Simulation summary

With PET-OMat-S (machine-learned potential), we obtain for RuPtPdNi5 [P4/mmm] an elastic constant C44 of 114.4 GPa, a Poisson's ratio (Hill average) of 0.310, a longitudinal speed of sound in a polycrystal of 5.075 km/s, a transverse speed of sound in a polycrystal of 2.665 km/s and an elastic Debye temperature of 383.0 K.

With r2SCAN, we obtain for Rh₂NiAg₃ [C2/m] an energy of formation of 0.3 eV per atom.

Calculations on Pt6InAl [P4/mmm] with PBEsol yield a density of states within about 0.2 eV of the Fermi level of 0.714 states/eV per atom, a shear modulus (Hill average) of 82.67 GPa, a Young's modulus (Hill average) of 222.4 GPa, an elastic constant C11 of 314.3 GPa, an elastic constant C12 of 208.7 GPa and an elastic constant C13 of 195.8 GPa.

Calculations on CaAuP [P6₃/mmc] with HSE06 (remark: doubtful: it includes the strain energy of another functional's geometry) yield an energy of formation of -0.9 eV per atom.

Calculations on La₂Pd₄Al₃Si [P-4m2] with optB88-vdW (remark: doubtful) yield a density of states within about 0.2 eV of the Fermi level of 0.634 states/eV per atom.

With MACE-MPA-0 (machine-learned potential), we obtain for Ba2CaWO6 [Fm-3m] a volume of 15 Å³ per atom. Experimentally, Ba2CaWO6 (I4/m) has a volume of 14.76 Å³/atom (diffraction).

Calculations on Ca₃CoO [Pm-3m] with PET-OMat-S (machine-learned potential) yield a shear modulus (Hill average) of 28.38 GPa, a Young's modulus (Hill average) of 69.50 GPa, an elastic constant C11 of 73.05 GPa, an elastic constant C12 of 26.56 GPa, an elastic constant C44 of 32.43 GPa and a Poisson's ratio (Hill average) of 0.225.

Calculations on RbMgAs [P4/nmm] with rSCAN yield a volume of 29 Å³ per atom.

Calculations on SrSbAsO₆ [P-31m] with SevenNet-l3i5 (machine-learned potential) yield an energy of formation of -1.8 eV per atom.

With PBEsol, we obtain for HfSeTe [I2₁2₁2₁] an energy of formation of -0.6 eV per atom.

With PBEsol, we obtain for Fe₂CoMn₃Ni₂ [R3m] (remark: doubtful) a density of states within about 0.2 eV of the Fermi level of 1.284 states/eV per atom, a spin polarisation near the Fermi level of -7.62 % and a largest spin moment on one atom of 1.427 μB.

With PBEsol, we obtain for Co6BGa2 [P-62m] (no spin) a density of states within about 0.2 eV of the Fermi level of 1.802 states/eV per atom and an energy relative to the ferromagnetic start of 66.38 meV per Co atom.